Computed values

## Na₃FeCrV₃O₁₂ in Ia3̄, cubic
DFT (r2SCAN) results
E_f: -2.4 eV atom⁻¹

## Cu₂GaAlTe₄ in I4̄, tetragonal
hybrid DFT (HSE06) results
theoretical electronic band gap: 1.6 eV
observed: Cu2GaAlTe4 (alloy, I-42d): band gap = 1.42 eV (nanostructure)